DFT results

Compound	Symmetry	Case	Theory	Remark	Electron affinity [eV]	measured
ZrPtS2Se2	Pm	nanosheet, 1-layer-thick film	rev-vdW-DF2	doubtful	5.42	-
HgZnSe2	P3m1	(11-20) surface, 6.2 Å film	PBEsol	-	4.22	-
B3 zinc oxide	-	(110) face, 9.7 Å slab	PBEsol	-	4.90	ZnO (P63mc): electron affinity = 4.3 eV
AlBN2	R3m	(11-20) face, 8.5 Å slab	r2SCAN	-	2.23	-
ordered Cd0.75Zn0.25S0.5Se0.5	Cm	(010) face, 10.3 Å slab	LDA	-	4.24	-
InGa4As4Sb	R3m	(11-20) surface, 8.3 Å film	r2SCAN	-	3.92	-
W2MoS4Se2	-	sheet	PBE	doubtful	4.03	-
3R-indium monoselenide	-	nanosheet, 1-layer-thick film	HSE06@PBE	-	4.13	InSe (layered, R3m): electron affinity = 4.45 eV (few layers)
gallium selenide	-	nanosheet	revPBE+D3(BJ)	-	3.62	-
TiSiN2O	Cc	(010) face, 11.6 Å slab	TPSS	-	3.22	-
beta-cesium chloride	-	(110) face, 12.5 Å slab	PBE	-	1.32	-
bismuth sulfide	R-3m	nanosheet, 1-layer-thick film	HSE06@PBE	-	5.07	-
Sb2SeTe2	R3m	nanosheet, 2-layer slab	optB88-vdW	doubtful	4.35	-
ordered Sc0.5In0.5N	P4/mmm	(110) face, 11.4 Å slab	r²SCAN+rVV10	-	3.52	-
TiGeO4	Cmmm	(010) surface, 9.6 Å film	r²SCAN+rVV10	-	6.67	-
Bi2SSeTe	R3m	nanosheet, 1-layer-thick film	HSE06@PBE	doubtful	4.77	-
MoSSe	Pnma	nanosheet, 1-layer-thick film	rVV10	-	4.21	-
HfZr2Se6	-	S_Se center in a sheet, 1 of 24 replaced	RPBE	-	4.99	-
monoclinic InGaO3	-	(001) face, 11.8 Å slab	LDA	-	6.32	-
orthorhombic perovskite scandium aluminate	-	(001) face, 9.9 Å slab	PBE	-	2.82	-
alpha-cristobalite silica	P43212	(001) face, 7.0 Å slab	PBE	-	3.80	SiO2 (amorphous): electron affinity = 0.9 eV (298 K)
ordered In0.5Ga0.5S0.5Se0.5	-	nanosheet	PBE	doubtful	4.70	-
CaPbS2	R-3m	(11-20) face, 8.1 Å slab	rSCAN	-	2.51	-
NaCl-type magnesium telluride	-	(110) face, 4.2 Å slab	PBEsol	-	3.47	-
antimony trisulfide	-	nanosheet	SCAN	-	4.27	-
germanium dioxide	-	(101) slab, ~7 Å thick, outermost O replaced by Se	LAK	-	4.33	-
SiGe	Pmma	(100) surface, 7.9 Å film, hydrogen-capped	vdW-DF-cx	-	3.28	-
SrCaPCl	P4/mmm	(110) face, 6.1 Å slab	HSE06	-	1.99	-
Pb2SnSSe2	P3m1	(11-20) surface, 8.6 Å film	LDA	-	3.97	-
ordered Mg0.5Zn0.5O	C2/m	(010) face, 6.0 Å slab	HSEsol	-	3.23	-
ordered GeS0.25Se0.75	Pmc21	nanosheet, 2-layer slab	rev-vdW-DF2	doubtful	3.77	-
zinc-blende magnesium oxide	-	(110) face, 9.8 Å slab	AM05	-	2.35	MgO (rocksalt, Fm-3m): electron affinity = 0.85 eV (300 K)